[DFT-PBE] PbCaZrNbO6 (F-43m, No. 216): density ρ = 6.328 g/cc, average nearest-neighbor distance = 2.199 angstrom, lattice parameter a = 8.211 angstrom, mean Nb-site bond distance (CN = 6) = 2.013 angstrom
[DFT-PBEsol] La2TiMnS6 (Fm-3m): density ρ = 4.912 g/cc, average nearest-neighbor distance = 2.463 angstrom, lattice parameter a = 9.185 angstrom, mean Mn-site bond distance (CN = 6) = 2.258 angstrom
[DFT-PBEsol] Zr8C3N5 (C2/m, No. 12), C2/m configuration, 46% heteroatomic pairs: density ρ = 7.136 g/cc, average nearest-neighbor distance = 2.287 angstrom, lattice parameter a = 10.79 angstrom, b-axis length = 3.252 angstrom, c = 11.26 angstrom, lattice parameter β (conventional cell) = 100.0 deg
[DFT-PBE] L12 TaIr3 (Pm-3m, No. 221): density ρ = 20.84 g/cc, average nearest-neighbor distance = 2.774 angstrom, lattice parameter a = 3.923 angstrom, mean Ir-site bond distance (CN = 12) = 2.774 angstrom; vs observed: density = 20.6 g/cm³ (approximate), a = 3.886 Å (diffraction)
[DFT-PBEsol] BAl7N8 (Cm, No. 8): density ρ = 3.290 g/cc, average nearest-neighbor distance = 1.791 angstrom, lattice parameter a = 9.779 angstrom, b-axis length = 6.103 angstrom, c = 5.273 angstrom, lattice parameter β (conventional cell) = 90.08 deg
[DFT-PBEsol] Ag3As (P6_3/mmc, No. 194): density ρ = 9.114 g/cc, average nearest-neighbor distance = 2.635 angstrom, lattice parameter a = 4.550 angstrom, c = 8.100 angstrom, average Ag-site bond length (first coordination sphere) = 2.898 angstrom
[DFT-PBEsol] LiMg2Pt (Fm-3m, No. 225), +0.5% equibiaxial strain in (001): density ρ = 6.433 g/cc, average nearest-neighbor distance = 2.759 angstrom, minimum first-shell distance around Pt = 2.759 angstrom, distance from platinum to the furthest atom in its first coordination sphere = 2.759 angstrom, out-of-plane strain ε_⊥ for the (001) orientation = -0.670 %
[rev-vdW-DF2] PbSi2C2Sn (P3m1, No. 156): density ρ = 6.656 g/cc, average nearest-neighbor distance = 2.121 angstrom, lattice parameter a = 3.155 angstrom, c = 11.75 angstrom, average Pb-site bond length (first coordination sphere) = 2.812 angstrom
[DFT-PBEsol] TaZrN (P4/nmm): density ρ = 10.95 g/cc, average nearest-neighbor distance = 2.203 angstrom, lattice parameter a = 3.079 angstrom, c = 9.158 angstrom, average Zr-site bond length (first coordination sphere) = 2.245 angstrom
[DFT-PBEsol] Pb2TiTaO6 (I4/m): density ρ = 9.710 g/cc, average nearest-neighbor distance = 2.132 angstrom, lattice parameter a = 5.621 angstrom, c = 8.002 angstrom, mean Pb-site bond distance (CN = 8) = 2.748 angstrom
[DFT-PBEsol] rock-salt CrN (Fm-3m) (remark: not the ground state): density ρ = 6.618 g/cc, average nearest-neighbor distance = 2.023 angstrom, lattice parameter a = 4.046 angstrom, mean Cr-site bond distance (CN = 6) = 2.023 angstrom; vs observed: density = 6.1 g/cm³ (B1, X-ray density), a = 4.15 Å (cubic, 298 K)
[r²SCAN+D3(BJ)] ZrSnSe4 (P-3m1, No. 164): density ρ = 5.616 g/cc, average nearest-neighbor distance = 2.700 angstrom, lattice parameter a = 3.806 angstrom, c = 12.39 angstrom, mean Se-site bond distance (CN = 3) = 2.700 angstrom
[DFT (r2SCAN)] MgTiInC (P-6m2, No. 187): density ρ = 5.085 g/cc, average nearest-neighbor distance = 2.386 angstrom, lattice parameter a = 3.218 angstrom, c = 14.49 angstrom, mean Ti-site bond distance (CN = 3) = 2.070 angstrom
[DFT-PBE] YTlGe (Cmcm, No. 63): density ρ = 8.289 g/cc, average nearest-neighbor distance = 3.019 angstrom, lattice parameter a = 4.669 angstrom, b-axis length = 10.34 angstrom, c = 6.074 angstrom, mean Tl-site bond distance (CN = 10) = 3.193 angstrom
[DFT-PBEsol] Au2Co7Sn3 (P3m1): density ρ = 11.41 g/cc, average nearest-neighbor distance = 2.514 angstrom, lattice parameter a = 4.162 angstrom
[PBE+D3(BJ)] InVS2Se2 (P3m1, No. 156): density ρ = 5.245 g/cc, average nearest-neighbor distance = 2.528 angstrom, lattice parameter a = 3.404 angstrom, c = 12.24 angstrom, mean In-site bond distance (CN = 6) = 2.666 angstrom